SCAN predicts that fcc palladium has a volume per atom of 14.9 Å³ per atom. As measured, it has a volume of 14.75 Å³/atom (diffraction).
PET-MAD-S 1.6 (machine-learned potential) predicts that Cs2KLa3Te5Se in P1 has a volume per atom of 41.0 Å³ per atom.
SevenNet-l3i5 (machine-learned potential) predicts that SrNiAuCd in R3m (+1.5% biaxial strain in the (11-20) plane) has a volume per atom of 24.4 Å³ per atom.
PET-MAD-S 1.6 (machine-learned potential) predicts that ordered Cs0.5Rb0.5KAuSb in Pm (-0.5% biaxial strain in the (001) plane) has a volume per atom of 37.0 Å³ per atom.
vdW-DF-C09 gives ScGaAlN3 in P3m1 (-0.75% biaxial strain in the (0001) plane) a volume per atom of 9.7 Å³ per atom.
optB88-vdW predicts that SrRu2O6 in P-31m has a volume per atom of 13.9 Å³ per atom.
PET-OMAD-S (machine-learned potential) predicts that Mg4IrCu in I422 (at 5 GPa) has a volume per atom of 16.7 Å³ per atom.
PBEsol gives Cs2TiSe3 in Cmcm a volume per atom of 33.7 Å³ per atom.